First-principles data

| formula | space group | system | method | remark | result | measured |
|---|---|---|---|---|---|---|
| Sr₂Pd | - | (001)-oriented slab, about 10 Å thick | GGA-PBEsol | - | E_vac − EF 2.42 eV | - |
| vacancy-ordered double perovskite cesium hexabromotellurate | - | Cl atom occupying a Br lattice site, 1 in 24 | r²SCAN | - | computed largest eigenvalue gap in the neighborhood of the Fermi level 2.239 eV; computed HOMO-LUMO gap 2.239 eV | undoped Cs2TeBr6 (Fm-3m): optical gap 2.2 eV (optical) |
| SiSn | P2/m | neutral Sn-site vacancy (next to 3 Si and 1 Sn), 24-atom cell, Sn-rich | MACE-MPA-0 (machine-learned potential) | - | ΔEf 0.53 eV | - |
| HfNb₂Sb | Cmcm | (001) surface, 5.3 Å film | r²SCAN | - | surface energy σ 1.89 J/m² | - |
| HfIrSn | F4̄3m | (110) surface, 4.5 Å film | optB88-vdW | doubtful: it includes the strain energy of another functional's geometry | surface energy σ 1.69 J/m² | - |
| YLu₂TaO₇ | Cmcm | neutral antisite Lu on the Y sublattice, 44-atom cell, from the pure elements | GGA-PBEsol | - | ΔEf 0.46 eV | - |
| CaAuCuGe₂ | I4̄m2 | - | GGA-PBEsol | - | incompressibility 86 GPa | - |
| In₃Al₂P₄As | C2 | - | PET-OMAD-S (machine-learned potential) | - | ΔHf -0.33 eV per atom | - |